Calculated properties

ZrSeS, two-dimensional (2D) nanosheet; HSEsol; calculated energy band gap: 1.28 eV
TiHfSi₂, (100)-oriented slab, around 7 Å in thickness, indices relative to the ordered structure's axes; MS2; calculated energy band gap: 0.00 eV
GaInNAs(11-20) in P3m1, trigonal, t_film = 7.5 Å; RPBE+D3; calculated energy band gap: 0.66 eV
TiHfSe₂Te₂ in Pm, monoclinic; r2SCAN+D3(BJ); calculated energy band gap: 0.00 eV
CdZnS₂ in P-4m2, tetragonal; HSE06@PBE; calculated energy band gap: 2.52 eV
HfSiC₂(11-20) in P3m1, trigonal, t_film = 8.4 Å; HSE06@PBE; calculated energy band gap: 1.98 eV
ZrSiO₄ (zirconium silicate) in I-4m2, tetragonal, (100) slab, t_film = 5.6 Å; r2SCAN meta-GGA; calculated energy band gap: 3.71 eV [experiment: bulk ZrSiO4 (body-centred tetragonal, I41/amd): band gap = 6.5 eV (approximate)]
Co₂MoTi₃ in Fmm2, orthorhombic; DFT-LDA; calculated energy band gap: 0.00 eV
Ti (titanium) in P6/mmm, hexagonal, (10-10) slab, t_film = 9.0 Å; RPBE; calculated energy band gap: 0.00 eV [experiment: bulk Ti (hexagonal): band gap = 0 eV (a metal, no gap)]
Y3Sc2InN6 in P2/m; optB88-vdW; calculated energy band gap: 0.57 eV
Zr₄S₅O₃ in Pm, monoclinic; HSE06@PBE; calculated energy band gap: 1.76 eV
SnIn₄GeSi₂O₁₄ in Cm, monoclinic; DFT-LDA; calculated energy band gap: 2.15 eV
ZnTe in F-43m, (110) surface, 8.7 Å film; DFT (PBE); calculated energy band gap: 1.74 eV [experiment: bulk ZnTe (F-43m): band gap = 2.26 eV]
hexagonal rubidium antimonide(0001), t_film = 11.1 Å; PW91; calculated energy band gap: 0.48 eV [experiment: bulk Rb3Sb (β, cubic): band gap = 1.0 eV]
Al₂O₃ (alumina) in R3m, rhombohedral; HSE06@PBE; calculated energy band gap: 5.71 eV [experiment: Al2O3 (phase not stated): band gap = 8.8 eV (direct)]
BAl₂As₂Sb(100) in Imm2, orthorhombic, t_film = 7.8 Å; DFT-LDA; calculated energy band gap: 0.74 eV